DFT-LDA predicts that a (110) thin film of TeZr3 (approx. thickness 10 Å, Se instead of the outermost Te) has a calculated electronic band gap of 0.0 eV.
HSE12 predicts that rhombohedral In2S4Zn in R3m, rhombohedral has a calculated electronic band gap of 1.4 eV. As measured, In2S4Zn (phase not stated) has a band gap of 2.2 eV.
HSEsol predicts that a monoclinic IrV9(100) slab in C2/m, monoclinic (film thickness 12.0 Å) has a calculated electronic band gap of 0.0 eV.
hybrid DFT (HSE06) predicts that a (11-20) thin film of Al2CaPt (slab thickness of about 9 Å, indexed in the ordered cell, Al atoms nearest the surface replaced with Ga) has a calculated electronic band gap of 0.0 eV.
hybrid DFT (HSE06) predicts that a monoclinic Hf2N3Ti(100) slab in P21/m, monoclinic (film thickness 10.8 Å) has a calculated electronic band gap of 0.0 eV.
DFT-LDA predicts that the (010) surface of YAsS in Pnma (9.4 Å film) has a calculated electronic band gap of 0.0 eV.
hybrid DFT (HSE06) predicts that the (11-20) surface of Sr3SSe2 in P-3m1 (8.7 Å film) has a calculated electronic band gap of 2.8 eV.
HSE12s gives orthorhombic S4SnZr in Pmn21, orthorhombic a calculated electronic band gap of 0.9 eV.
hybrid DFT (HSE06) predicts that an orthorhombic IrTa(001) slab in Pmma, orthorhombic (film thickness 4.8 Å) has a calculated electronic band gap of 0.0 eV.
hybrid DFT (HSE06) gives the (001) surface of BaPdZn2 in Cmcm (11.3 Å film) a calculated electronic band gap of 0.0 eV.
optB86b-vdW predicts that a (101) film of Ti3Mo2Zn (about 9 Å thick ({310} on the underlying cubic axes), with Nb for the outermost Ti) has a calculated electronic band gap of 0.0 eV.
hybrid DFT (HSE06) gives a monoclinic AlGa4In(100) slab in C2/m, monoclinic (film thickness 10.2 Å) a calculated electronic band gap of 0.0 eV.
DFT (PBEsol) predicts that the (100) surface of RbKPtTe2 in Imm2 (8.0 Å film) has a calculated electronic band gap of 0.0 eV.
DFT (PBEsol) gives the (100) surface of TaFe2Pt in I-4m2 (5.6 Å film) a calculated electronic band gap of 0.0 eV.
r²SCAN+D4 predicts that a monoclinic Al3Cu7(100) slab in C2/m, monoclinic (film thickness 12.8 Å) has a calculated electronic band gap of 0.0 eV.
HSE06+D3 gives a 2D sheet of orthorhombic ordered In0.5Ga0.5Se in Pmm2, orthorhombic (2 monolayers) a calculated electronic band gap of 2.1 eV.
r²SCAN+rVV10 gives a 2D sheet of FeOCl-type ClNZr (3 monolayers) a calculated electronic band gap of 2.2 eV. Experimentally, bulk ClNZr (R-3m) has a band gap of 3.0 eV.
hybrid DFT (HSE06) gives K2CdSnS4 in C2 a calculated electronic band gap of 3.0 eV. As measured, K2CdSnS4 (monoclinic) has a band gap of 2.2 eV.
HISS predicts that a 2D sheet of orthorhombic ordered GeS0.5Te0.5 in Pmc21, orthorhombic (layer number N = 1) has a calculated electronic band gap of 1.5 eV.
DFT-LDA predicts that arsenopyrite-type P2Rh in P21/c, monoclinic has a calculated electronic band gap of 0.5 eV. Experimentally, it has an optical gap of 1.0 eV (300 K, direct, approximate).
HSE03 gives MgMoO4 in P4/nbm a calculated electronic band gap of 3.3 eV. Experimentally, MgMoO4 (C2/m) has an optical gap of 4.97 eV (the energy at which the edge's Urbach tails converge, from 100 to 500 K, by optical absorption, on a single crystal).
HISS+SOC gives a 2D sheet of orthorhombic ordered GaSe0.75S0.25 in Pmc21, orthorhombic (2 monolayers) a calculated electronic band gap of 2.9 eV.
hybrid DFT (HSE06) gives a tetragonal CoCrRh2(100) slab in I4/mmm, tetragonal (film thickness 5.6 Å) a calculated electronic band gap of 0.0 eV.
HSE12s gives a hexagonal AgPdZr(10-10) slab in P63/mmc, hexagonal (film thickness 12.3 Å) a calculated electronic band gap of 0.0 eV.
DFT (r2SCAN) predicts that the (100) surface of CsCo2S2 in I4/mmm (5.6 Å film) has a calculated electronic band gap of 0.0 eV.
hybrid DFT (HSE06) predicts that a (100) thin film of RuSi2Ti2 (slab thickness of about 9 Å, indexed in the ordered cell, Ti atoms nearest the surface replaced with Hf) has a calculated electronic band gap of 0.0 eV.
r²SCAN+rVV10 gives CoSi in Pnma a calculated electronic band gap of 0.0 eV.
hybrid DFT (HSE06) gives monoclinic O8Pd3Zn2 in C2/m, monoclinic a calculated electronic band gap of 2.5 eV.
HISS predicts that a tetragonal Au4Cu4In(100) slab in I4/m, tetragonal (film thickness 4.0 Å) has a calculated electronic band gap of 0.0 eV.
HLE17 predicts that a (10-10) thin film of CsMo3Te3 (ca. 9 Å thick) has a calculated electronic band gap of 0.0 eV.
MVS predicts that RhNi4 in I4/m has a calculated electronic band gap of 0.0 eV.
DFT (r2SCAN) predicts that a tetragonal As4GaIn4N(100) slab in I-4, tetragonal (film thickness 9.1 Å) has a calculated electronic band gap of 1.1 eV.